Simulation summary

antarcticite (CaH12O6Cl2) was studied in HSE, where its theoretical widest gap in the density of states around EF equals 6.367 eV and its theoretical energy of the lowest unoccupied state relative to the highest occupied state equals 6.367 eV.

Br_{Se} (site 4 of 4) in MgCd2SSe2 (space group Cm) (1 in 12) was studied in GGA-PBEsol, where its theoretical widest gap in the density of states around EF equals 1.052 eV and its theoretical energy of the lowest unoccupied state relative to the highest occupied state equals 0.000 eV.

Within vdW-DF2, neutral O_{i} in Na2B2Se7 (space group P-1) (44-atom cell) is found to have a theoretical widest gap in the density of states around EF of 1.569 eV and a theoretical energy of the lowest unoccupied state relative to the highest occupied state of 1.569 eV.

Within HSE, a sheet of GaAlSe3 is found to have a theoretical widest gap in the density of states around EF of 2.751 eV and a theoretical energy of the lowest unoccupied state relative to the highest occupied state of 2.751 eV.

Te substituting for S in SnS2 (space group C2/m) (1 in 24) was studied in rVV10, where its theoretical widest gap in the density of states around EF equals 1.341 eV and its theoretical energy of the lowest unoccupied state relative to the highest occupied state equals 1.341 eV. Experimentally, undoped SnS2 (2H polytype, hexagonal layered, P-3m1) has a band gap of 2.25 eV (single crystal, 300 K, FTIR optical absorption).

H_{O} (site 3 of 4) in SrBi2O4 (space group C2/m) (1 in 16) was studied in HSE06+D3(BJ), where its theoretical widest gap in the density of states around EF equals 3.478 eV and its theoretical energy of the lowest unoccupied state relative to the highest occupied state equals 0.000 eV.

Ga3NP2 (space group I-4m2) was studied in HSE, where its theoretical widest gap in the density of states around EF equals 1.090 eV and its theoretical energy of the lowest unoccupied state relative to the highest occupied state equals 1.090 eV.

Within HSE, Mn substituting for Ti in PbTi2SnO6 (space group Amm2) (1 in 8) is found to have a theoretical widest gap in the density of states around EF of 1.713 eV, a theoretical energy of the lowest unoccupied state relative to the highest occupied state of 1.713 eV, a total magnetic moment per cell of 3 Bohr magnetons and a maximum local spin moment of 2.543 Bohr magnetons.

Neutral Sb_{P} (site 4 of 4) in Ga5P4Sb (space group Cm) (30-atom cell) was studied in r²SCAN, where its theoretical widest gap in the density of states around EF equals 0.201 eV and its theoretical energy of the lowest unoccupied state relative to the highest occupied state equals 0.201 eV.

Cd3S2Te (space group P63mc) was studied in HISS, where its theoretical widest gap in the density of states around EF equals 1.151 eV and its theoretical energy of the lowest unoccupied state relative to the highest occupied state equals 1.151 eV.

Within HSE, a neutral Si-on-Ge antisite (site 1 of 2) in ZrGe2Si3N8 (space group Cc) (28-atom cell) is found to have a theoretical widest gap in the density of states around EF of 4.394 eV and a theoretical energy of the lowest unoccupied state relative to the highest occupied state of 4.394 eV.

Cu_{Cd} (site 5 of 7) in Cd7Se6Te (space group R3m) (1 in 21) was studied in HSE (remark: doubtful: the cell isn't fully relaxed), where its theoretical widest gap in the density of states around EF equals 0.882 eV, its theoretical energy of the lowest unoccupied state relative to the highest occupied state equals 0.000 eV, its total magnetic moment per cell equals 0.000 Bohr magnetons and its maximum local spin moment equals 0.090 Bohr magnetons.

Within HSE, InGa2P3 (space group P2) is found to have a theoretical widest gap in the density of states around EF of 2.025 eV and a theoretical energy of the lowest unoccupied state relative to the highest occupied state of 2.025 eV.

Pt_{Rh} in YRhF6 (space group R-3) (1 in 4) was studied in HSE (remark: doubtful: it relaxed to a cell whose proportions differ from the given one's by over 8%), where its theoretical widest gap in the density of states around EF equals 2.637 eV, its theoretical energy of the lowest unoccupied state relative to the highest occupied state equals 2.637 eV, its total magnetic moment per cell equals 1 Bohr magnetons and its maximum local spin moment equals 0.640 Bohr magnetons.

Within GGA-PBEsol, BiGaO3 (space group R-3) (remark: doubtful: it relaxed to a cell whose proportions differ from the given one's by over 8%) is found to have a theoretical widest gap in the density of states around EF of 2.970 eV and a theoretical energy of the lowest unoccupied state relative to the highest occupied state of 2.970 eV.

Within GGA-PBEsol, neutral S_{i} in K2HSBr (space group P21/m) (40-atom cell) is found to have a theoretical widest gap in the density of states around EF of 2.687 eV and a theoretical energy of the lowest unoccupied state relative to the highest occupied state of 2.687 eV.